According to DFT-PBE, a (010) slab of orthorhombic ordered Mg0.25Zn0.75O (Amm2, orthorhombic) (7.9 Å slab) has an EA of 5.8 eV.

According to DFT-PBE, a (11-20) slab of hexagonal Be2YN2Br (P-6m2, hexagonal) (4.7 Å slab) (remark: doubtful: the cells may differ in a second way, such as a distortion that only some of them made, so their differences needn't come from the stated change) has an average nearest-neighbor distance ⟨dNN⟩ of 1.892 Å, an extent of the slab's atomic coordinates along the surface normal of 4.770 Å and a minimum interatomic distance of 1.660 Å.

According to DFT-r2SCAN, the (110) surface of B2 CoFe (Pm-3m) (8.0 Å film) has a work function φ of 4.9 eV.

According to DFT-PBEsol, the (0001) surface of InGaO3 (R-3) (14.3 Å film) has an ionization energy of 6.2 eV.

According to rVV10, a sheet of Ge2SSe (Pmc21) (3 layers) (remark: doubtful) has an ionization energy of 4.7 eV. When Ge2SSe (alloy, Pnma) is measured, the ionisation energy is 5.6 eV (XPS).

According to SevenNet-0+D3(BJ) (machine-learned potential), Al3GaB2P6 (Pm) has a vL (polycrystal) of 7.103 km/s, a polycrystalline shear wave velocity of 3.483 km/s and a Debye characteristic temperature from elastic data of 453.2 K.

According to DFT-PBE, the (0001) surface of alpha-Ti (P63/mmc) (9.2 Å film) has a surface energy per unit area of 2.0 J/m2. Measurements on Ti (P63/mmc) find a mean surface energy of 1.7 J/m².

According to DFT-PBE, a (001) slab of orthorhombic CsAlBr4 (cesium tetrabromoaluminate) (Pnma, orthorhombic) (10.3 Å slab) has an ionization energy of 7.0 eV.

At the MACE-MPA-0 (machine-learned potential) level, a (11-20) slab of NiAs-type nickel bismuthide (6.2 Å slab) shows a surface energy per unit area of 0.8 J/m2.

According to DFT-PBE, a (001) slab of vanadium dioxide(R) (4.3 Å slab) has a surface energy per unit area of 1.4 J/m2.

At the DFT (LDA) level, MoAl5 (P6322) shows a density of states within about 0.4 eV of the Fermi energy of 0.199 states/eV per atom.

According to DFT-PBEsol, A15 Zr3Au has a density of states within about 0.4 eV of the Fermi energy of 0.959 states/eV per atom.

At the DFT-PBE level, a (001) slab of tetragonal CoGa2 (P4/mmm, tetragonal) (17.1 Å slab) shows a density of states within about 0.2 eV of the Fermi energy of 0.557 states/eV per atom.

According to HSE03, Cs3RbCl4 (Cmmm) has a computed widest band gap in the vicinity of the Fermi level of 6.025 eV and a computed HOMO-LUMO gap of 6.025 eV.

At the PET-MAD-S 1.6 (machine-learned potential) level, orthorhombic Cd2ZnS2Se (Imm2, orthorhombic) shows a V/N of 24 Å³ per atom.

According to DFT-PBEsol, tetragonal BaPd2PAs (P4/mmm, tetragonal) (remark: doubtful) has a density of states within about 0.4 eV of the Fermi energy of 0.436 states/eV per atom.

At the DFT-PBEsol level, neutral antisite Al on the Ce sublattice in MgCu2-type cerium dialuminide (24-atom simulation cell) shows a mean outward NN displacement Δr around the defect of -0.014 Å and a maximum host-atom displacement of 0.114 Å.

At the PBE+D3(BJ) level, a Nb atom occupying a Ti lattice site in monoclinic TiSnS4 (P2/m, monoclinic) (on 1 of 4 sublattice sites) shows a lattice parameter a of 5.633 Å, a unit-cell parameter b of 3.511 Å, a lattice parameter c of 6.296 Å, an average bond length at the dopant site (6 nearest neighbors) of 2.472 Å and a volumetric strain based on volume per atom of 1.387 %.

At the DFT-PBEsol level, rhombohedral ordered Cd0.5Hg0.5S0.5Se0.5 (R3m, rhombohedral) shows a lattice parameter a of 4.237 Å and a lattice parameter c of 20.72 Å.

According to DFT-PBEsol, a (110) slab of fcc gold (7.2 Å slab) has a work function φ of 5.0 eV. When it is measured, the work function is 5.2 eV (fcc, single crystal, (110) face).

According to PET-OMat-S (machine-learned potential), orthorhombic Sr2Fe4P3Br3 (Amm2, orthorhombic) has a V/N of 22 Å³ per atom.

At the r2SCAN+rVV10 level, a (110) slab of L10 NiZn (9.4 Å slab) shows a computed VBM–CBM gap of 0.0 eV.

At the DFT-HSE06 level, a two-dimensional crystal of rhombohedral ordered ZrNCl0.5Br0.5 (R3m, rhombohedral) (number of layers: 2) shows a computed VBM–CBM gap of 2.5 eV.

At the vdW-DF-C09 level, the neutral Se vacancy in hexagonal ordered GaTe0.5Se0.5 (P-6m2, hexagonal) (32-site supercell, all Δμ = 0 relative to the elemental phases) (remark: doubtful: it includes the strain energy of another functional's geometry) shows a formation enthalpy of 3.0 eV.